DFT results

TiVC2 (space group P-4m2)
functional: PET-MAD-S 1.6 (machine-learned potential)
elastic constant C44: 88.47 GPa
Poisson's ratio (Hill average): 0.326
longitudinal speed of sound in a polycrystal: 8.550 km/s
transverse speed of sound in a polycrystal: 4.344 km/s
elastic Debye temperature: 628.3 K

RuIrNiAl3 (space group P4mm)
functional: PET-OMAD-S (machine-learned potential)
elastic constant C44: 115.4 GPa
Poisson's ratio (Hill average): 0.267
longitudinal speed of sound in a polycrystal: 5.992 km/s
transverse speed of sound in a polycrystal: 3.377 km/s
elastic Debye temperature: 478.5 K

Zr2CP (space group P-3m1)
functional: PET-OMat-S (machine-learned potential)
elastic constant C44: 94.35 GPa
Poisson's ratio (Hill average): 0.279
longitudinal speed of sound in a polycrystal: 6.749 km/s
transverse speed of sound in a polycrystal: 3.736 km/s
elastic Debye temperature: 495.3 K

LuAsO<sub>4</sub> (space group I4<sub>1</sub>/amd)
functional: GGA-PBEsol
elastic constant C44: 69.12 GPa
highest zone-centre vibration of the computed cell: 867.4 cm⁻¹
Poisson's ratio (Hill average): 0.309
longitudinal speed of sound in a polycrystal: 5.818 km/s
transverse speed of sound in a polycrystal: 3.058 km/s
elastic Debye temperature: 436.8 K

wurtzite SiC, external pressure of 6 GPa
functional: PET-OMAD-S (machine-learned potential)
elastic constant C44: 158.0 GPa
Poisson's ratio (Hill average): 0.186
longitudinal speed of sound in a polycrystal: 12.21 km/s
transverse speed of sound in a polycrystal: 7.588 km/s
elastic Debye temperature: 1153 K
measured: SiC (3C, F-43m) at ambient pressure: Debye temperature = 1200 K (300 K); SiC (phase not stated) at ambient pressure: Poisson's ratio = 0.14 (ceramic grade SiC-2), longitudinal speed of sound = 12000 m/s (ceramic, sintered), transverse speed of sound = 7.74 km/s (ceramic, SiC-B grade, density 3.23 g/cm3)

Hg2ZnTe3 (space group I-4m2)
functional: LDA
elastic constant C44: 24.40 GPa
Poisson's ratio (Hill average): 0.347
longitudinal speed of sound in a polycrystal: 3.120 km/s
transverse speed of sound in a polycrystal: 1.508 km/s
elastic Debye temperature: 160.1 K

GaIn<sub>2</sub>Sb<sub>3</sub> (space group I-4m2)
functional: PET-OMAD-S (machine-learned potential)
elastic constant C44: 29.81 GPa
Poisson's ratio (Hill average): 0.286
Vickers hardness (empirical estimate): 3.342 GPa
longitudinal speed of sound in a polycrystal: 3.612 km/s
transverse speed of sound in a polycrystal: 1.978 km/s
elastic Debye temperature: 205.7 K

In4P3Bi (space group I-42m)
functional: GGA-PBEsol
elastic constant C44: 34.20 GPa
Poisson's ratio (Hill average): 0.299
longitudinal speed of sound in a polycrystal: 4.012 km/s
transverse speed of sound in a polycrystal: 2.147 km/s
elastic Debye temperature: 234.9 K

LaAgSb2 (space group P4/nmm)
functional: PET-OMAD-S (machine-learned potential)
elastic constant C44: 25.43 GPa
Poisson's ratio (Hill average): 0.311
longitudinal speed of sound in a polycrystal: 3.620 km/s
transverse speed of sound in a polycrystal: 1.896 km/s
elastic Debye temperature: 214.6 K
measured: Debye temperature = 260 K (layered tetragonal Sb-square-net structure, single crystal, calorimetric, relaxation calorimetry)

InY<sub>2</sub>N<sub>3</sub> (space group P-3m1)
functional: PET-OMat-S (machine-learned potential)
elastic constant C44: 73.91 GPa
Poisson's ratio (Hill average): 0.264
longitudinal speed of sound in a polycrystal: 6.364 km/s
transverse speed of sound in a polycrystal: 3.605 km/s
elastic Debye temperature: 493.6 K

Al<sub>2</sub>NiRu (space group P4/mmm)
functional: PET-OMat-S (machine-learned potential)
elastic constant C44: 104.7 GPa
Poisson's ratio (Hill average): 0.262
longitudinal speed of sound in a polycrystal: 6.587 km/s
transverse speed of sound in a polycrystal: 3.743 km/s
elastic Debye temperature: 528.7 K

InAuPdSn (space group P3m1)
functional: SevenNet-0 (machine-learned potential)
elastic constant C44: 17.09 GPa
Poisson's ratio (Hill average): 0.431